Simulation summary

lutetium disilicate (Lu2Si2O7) (P41212, tetragonal), neutral silicon-site vacancy, 44-atom cell by AM05 (remark: doubtful) → theoretical maximum gap around the Fermi energy 3.296 eV; vs experiment: undoped Lu2Si2O7 (C2/m): optical gap = 7.15 eV (10 K, exciton peak in synchrotron VUV luminescence excitation)
(100)-oriented InGa4As4Sb surface (Imm2, orthorhombic), 4.1 Å film by DFT (r2SCAN) → surface formation energy 0.51 J m⁻²
(001)-oriented ε-Au3In surface, 20.5 Å film by DFT-PBEsol → DOS within ~0.2 eV of EF 0.295 states/eV per atom
beta-magnesium molybdate, lead substituting for molybdenum (site 1 of 2), 1 in 4 by DFT (r2SCAN) → threshold energy for strong absorption (10 per micrometer) 4.129 eV, 589 nm reflectivity 13.18 %, n at 589 nm 2.137, extinction coefficient k at 589 nm 0.076, n at 193 nm 1.768, extinction coefficient k at 193 nm 0.721
ZrPt7Ge2 (I4/mmm, tetragonal) by DFT-PBEsol → single-crystal elastic constant C33 269.7 GPa, single-crystal elastic constant C44 79.09 GPa, Hill-averaged Poisson ratio 0.346, polycrystalline longitudinal sound velocity 4.405 km/s, transverse acoustic velocity vT in polycrystalline form 2.140 km/s, ΘD (elastic) 282.8 K
(100)-oriented Ti3GaAl2 surface (C2/m, monoclinic), 16.9 Å film by DFT (r2SCAN) → DOS within ~0.2 eV of EF 0.924 states/eV per atom
Na4NiTeO6 (P-1, triclinic), neutral sodium-site vacancy (site 5 of 5), 48-atom cell, from the pure elements by DFT (r2SCAN) → formation enthalpy 3.28 eV
Y4BiTe3 (Cmmm, orthorhombic) by DFT-PBEsol → DOS within ~0.4 eV of EF 0.480 states/eV per atom
ZrNb2MoS8 (P3m1), Ta substituting for Nb (site 1 of 2), 1 in 6 by rVV10 → energy of substitution 0.04 eV
(111)-oriented La6In2N surface (Fm-3m, cubic), 17.5 Å film by mBEEF → WF 2.98 eV
CdSn5Te6 (C2/m, monoclinic), neutral hydrogen interstitial defect, 36-atom cell, from the pure elements by DFT-PBEsol → formation enthalpy 0.96 eV
Hf4NiSn (P4/mcc, tetragonal) by DFT-PBEsol → DOS within ~0.4 eV of EF 1.049 states/eV per atom
Sc3In2Al (P4/mmm), Cd substituting for In, 1 in 8 by mBEEF (remark: doubtful: it includes the strain energy of another functional's geometry) → energy of substitution 0.29 eV
MnAu5Cu6 (Immm, orthorhombic) by DFT-PBEsol → formation energy per atom -0.03 eV/atom
Sc6NiGa2 (P-62m, hexagonal), neutral scandium-site vacancy (13-fold site), 27-atom cell by DFT-PBEsol → DOS within ~0.4 eV of EF 1.291 states/eV per atom, spin polarization ratio near the Fermi energy 1.78 %, maximum atom-resolved spin moment 0.073 Bohr magnetons
dirubidium manganese tetrafluoride (Rb2MnF4) (C2/m, monoclinic) by DFT-PBEsol (remark: doubtful: it relaxed to a cell whose proportions differ from the given one's by over 8%) → maximum atom-resolved spin moment 4.487 Bohr magnetons